First-principles data

| compound | space group | experimental value | method | atomic volume [Å3/atom] |
|---|---|---|---|---|
| Sc4CP | C2/c | - | r2SCAN | 19.5 |
| MnCu3 | Pmmn | - | r2SCAN | 12.2 |
| C12H32CuF2N4O4 | P-1 | - | r2SCAN+rVV10 | 7.6 |
| Sc6GeTe5 | C2/m | - | r2SCAN | 24.9 |
| BaLaMg10 | Pmmm | - | r2SCAN | 27.7 |
| CmMnPO | P4/nmm | - | r2SCAN | 16.9 |
| Pu2Br8F | C2/m | - | r2SCAN+rVV10 | 35.6 |
| LiLuPtPb | F-43m | - | r2SCAN | 18.9 |
| Ba2SbTe5 | I4mm | - | r2SCAN+rVV10 | 37.6 |
| SnSe | I4mm | SnSe (Fm-3m): volume 27.27 Å³/atom (diffraction) | r2SCAN+rVV10 | 26.9 |
| C8H7NS | P2_1 | volume 11.12 Å³/atom (150 K, diffraction) | r2SCAN+rVV10 | 10.5 |
| Li3CeBi2 | P-3m1 | volume 23.63 Å³/atom (200 K, diffraction) | r2SCAN | 24.2 |